## orthorhombic CNiO3 (Pnma, no. 62)
r2SCAN+U results
V/N: 9 A^3/atom
experiment: CNiO3 (R-3c): volume = 8.98 Å³/atom (diffraction)